In5AlAs6 [P3m1], -2.25% uniaxial strain along [1-100]
functional: HSE06
theoretical smallest direct gap: 0.618 eV
energy relative to the unstrained cell: 3.704 meV/atom
uniaxial stress, positive in tension: -1.899 GPa

SeS2 [C2]
functional: PBEsol+D3
theoretical smallest direct gap: 1.730 eV

LaSeF (lanthanum fluoride selenide) [No. 166], cell parameters taken from LaSF
functional: LC-ωPBE
theoretical smallest direct gap: 8.598 eV
measured: unstrained LaSeF (P4/nmm): band gap 2.3 eV (powder, diffuse reflectance)

Ti2Ru3Sn [No. 164], cell parameters taken from Sc2Ru3Sn
functional: HISS+SOC
theoretical smallest direct gap: 1.537 eV

PbZnSSe [No. 186], at 1 GPa
functional: r2SCAN+rVV10
theoretical smallest direct gap: 1.787 eV

ZnO (zinc oxide) [No. 156]
functional: PBEsol+D3
theoretical smallest direct gap: 0.890 eV
measured: ZnO (P63mc): band gap 3.37 eV (powder, 10 K, photoluminescence)

MgAl2GeN4 [No. 121]
functional: DD-RSH-CAM
theoretical smallest direct gap: 5.362 eV

Cs2AgAuTe2 [No. 187], uniaxial [0001] strain of -0.5%
functional: HSE06
theoretical smallest direct gap: 0.294 eV
energy relative to the unstrained cell: 0.089 meV/atom
uniaxial stress, positive in tension: -0.150 GPa

ordered PbS0.8Se0.2 [No. 12]
functional: MS0
theoretical smallest direct gap: 0.500 eV

Mg2NF [No. 141], ε_biax = +2% in the (110) plane, all other strains zero
functional: HSE06@PBE
theoretical smallest direct gap: 3.364 eV

CaZn7O8 [No. 156]
functional: GW (G₀W₀@HSE06)
theoretical smallest direct gap: 3.401 eV

Sr2HfO4 [No. 55], -1.5% isotropic strain within the (001) plane
functional: HSE06
theoretical smallest direct gap: 5.021 eV
energy relative to the unstrained cell: 5.327 meV/atom
mean in-plane stress, positive in tension: -3.903 GPa

PbMg4SeTe4 [No. 139], at 2 GPa
functional: HSE06
theoretical smallest direct gap: 1.419 eV

ordered CdSnP0.5As1.5 [No. 5]
functional: HSE06
theoretical smallest direct gap: 0.506 eV

ordered Mg0.5Zn0.5S0.25Te0.75 [No. 25], uniaxial [100] strain of +3%
functional: OFR2
theoretical smallest direct gap: 1.499 eV

CaSb2TiO6 [No. 146]
functional: HSE06
theoretical smallest direct gap: 4.061 eV

BaCu2HfS4 [No. 23]
functional: DD-RSH-CAM
theoretical smallest direct gap: 3.169 eV

Na2PbHgCl6 [R3], +1.5% uniaxial strain along [1-100], other dimensions held
functional: HSE06
theoretical smallest direct gap: 3.736 eV

BaLa2O4 [No. 63]
functional: r2SCAN
theoretical smallest direct gap: 3.129 eV

ordered RbGaSi0.5Ge0.5 [No. 187], +1% isotropic strain within the (0001) plane
functional: HSE06
theoretical smallest direct gap: 0.774 eV
energy relative to the unstrained cell: 2.314 meV/atom
mean in-plane stress, positive in tension: 1.210 GPa

Rb2CdO2 [No. 139]
functional: HSE06
theoretical smallest direct gap: 2.920 eV

Ag2ZnPbS4 [I-4]
functional: r2SCAN
remark: doubtful: the gap is so narrow that the bands may be crossed or inverted
theoretical smallest direct gap: 0.028 eV

InN (indium nitride), uniaxial [1-100] strain of -1.5%
functional: HSE06
theoretical smallest direct gap: 0.656 eV
measured: unstrained InN (wurtzite, P63mc): band gap 0.69 eV (298 K)

CdInGaSe2Te2 [No. 5], uniaxial [001] strain of +1.2%
functional: r2SCAN
theoretical smallest direct gap: 1.411 eV

SrAl2S4 (strontium thioaluminate) [No. 97]
functional: GW (G₀W₀@r2SCAN)
theoretical smallest direct gap: 5.802 eV

chalcopyrite CuBSe2 [No. 122], ε_biax = -4.5% in the (100) plane, all other strains zero
functional: r2SCAN
theoretical smallest direct gap: 1.415 eV

ordered Mg0.5Zn0.5PbAs2 [No. 82]
functional: HISS
theoretical smallest direct gap: 0.291 eV

BiScSeTe2 [No. 166]
functional: DD-RSH-CAM+SOC
theoretical smallest direct gap: 0.153 eV

In5Ga2P5As2 [No. 160]
functional: mTASK
theoretical smallest direct gap: 1.127 eV

Ca2SnTe3 [No. 164]
functional: WC
theoretical smallest direct gap: 1.204 eV

InAlS3 [No. 160]
functional: HSE06+D3(BJ)
theoretical smallest direct gap: 2.855 eV

Y4N2O3 [No. 12]
functional: HSE06
theoretical smallest direct gap: 3.194 eV